First-principles data

Q: What does r²SCAN give for the (110) surface of ZrCoBi (F-43m) (6.6 Å film)?
A: The ionization energy is 4.0 eV.

Q: What does PET-OMat-S (machine-learned potential) give for the point defect Sc_Ti (q = 0) in Sc3TiN4 (Pm-3m) (32-atom cell, from the pure elements)?
A: The formation energy is -0.7 eV.

Task: estimate the r²SCAN result for P substituting for Se (site 1 of 3) in Ge2SSe3 (P3m1) (1 in 12) (remark: doubtful).
Answer: density of states within about 0.4 eV of the Fermi level 0.244 states/eV per atom

Task: estimate the PBE+D3(BJ) result for Sb2Se3 (Pnma).
Answer: volume 26 Å³ per atom
As measured, it has a volume of 27.09 Å³/atom (diffraction).

Q: What does LDA give for the (100) surface of Sc4InN5 (C2/m) (4.6 Å film)?
A: The calculated band gap is 0.0 eV.

Task: estimate the PBE+D3(BJ) result for the (11-20) facet of AlBiO3 (R-3) (7.6 Å film) (remark: doubtful: it includes the strain energy of another functional's geometry).
Answer: surface energy 1.0 J/m²

Q: What does GGA-PBEsol give for the point defect Ga_Ni in NiCuO4 (Imma) (1 in 4) (remark: doubtful)?
A: The density of states within about 0.4 eV of the Fermi level is 0.475 states/eV per atom and the spin polarisation near the Fermi level is 18.31 %.

Q: What does r2SCAN+rVV10 give for a sheet of GeBiSbTe4 (R3m) (1 layer) (remark: doubtful)?
A: The ionization energy is 5.1 eV.

Task: estimate the GGA-PBE result for Sc3P2 (P4/m).
Answer: density of states within about 0.4 eV of the Fermi level 0.842 states/eV per atom

Task: estimate the GGA-PBE result for the (0001) facet of Mg2Pt3O8 (R-3m) (9.7 Å film) (remark: doubtful: it includes the strain energy of another functional's geometry).
Answer: surface energy 0.9 J/m²

Task: estimate the HSE06 result for Hg4SnGeSe8 (C2).
Answer: calculated band gap 1.1 eV

Task: estimate the r²SCAN result for the (001) facet of ZrTi2N3 (Immm) (4.6 Å film).
Answer: density of states within about 0.2 eV of the Fermi level 0.494 states/eV per atom

Q: What does LDA give for Ru3Rh2Al5 (C2/m) (remark: doubtful)?
A: The density of states within about 0.4 eV of the Fermi level is 0.448 states/eV per atom.

Task: estimate the PBE+D3(BJ) result for ZnO.
Answer: calculated widest gap near the Fermi level 0.700 eV and calculated gap between filled and empty levels 0.700 eV
In the lab, it shows a band gap of 3.3 eV (adamantine, 300 K).

Q: What does GGA-PBEsol give for MgSn2Br6 (P-31m)?
A: The hole mass (harmonic mean over directions) is 0.501 m_e, the shear modulus (Hill average) is 10.84 GPa, the Young's modulus (Hill average) is 29.32 GPa, the elastic constant C11 is 43.83 GPa and the elastic constant C12 is 26.38 GPa.

Q: What does GGA-PBEsol give for the point defect Ge_As in ordered Ru2As0.5P0.5 (P4mm) (1 in 4)?
A: The substitution energy is 0.0 eV.

Q: What does LDA give for the (100) surface of RuIr5 (C2/m) (8.8 Å film)?
A: The density of states within about 0.2 eV of the Fermi level is 0.845 states/eV per atom.

Q: What does mBJ give for the point defect V_O (q = 0) (next to 1 Hf and 2 Zr) in ordered Hf0.5Zr0.5O2 (Cmmm) (24-atom cell)?
A: The calculated widest gap near the Fermi level is 2.649 eV and the calculated gap between filled and empty levels is 1.666 eV.

Q: What does GGA-PBE give for the (100) facet of tetragonal rutile VO2 (11.3 Å film)?
A: The density of states within about 0.2 eV of the Fermi level is 0.640 states/eV per atom.

Q: What does r²SCAN give for ScAlInGaO6 (R3)?
A: The formation energy is -2.7 eV per atom.

Task: estimate the HSE06 result for a film with its surfaces parallel to the (0001) planes of Al2O3 (about 9 Å thick, with Ga for the outermost Al).
Answer: ionization energy 7.5 eV

Q: What does PET-OMAD-S (machine-learned potential) give for IrAgSi2 (Pmn2_1)?
A: The formation energy is -0.2 eV per atom.

Task: estimate the GGA-PBEsol result for Mg4Al3InP4O20 (P1).
Answer: formation energy -2.6 eV per atom

Task: estimate the HSE06 result for the point defect V_Mg (q = 0) in half-Heusler LiMgBi (24-atom cell) (remark: doubtful: the moment doesn't fit the electron count, so bands are partly filled on this k-mesh).
Answer: calculated widest gap near the Fermi level 0.879 eV, calculated gap between filled and empty levels 0.000 eV, net spin moment of the cell 0.750 μB and largest spin moment on one atom 0.131 μB
When undoped LiMgBi (antifluorite type, F-43m) is measured, the band gap is 0.4 eV.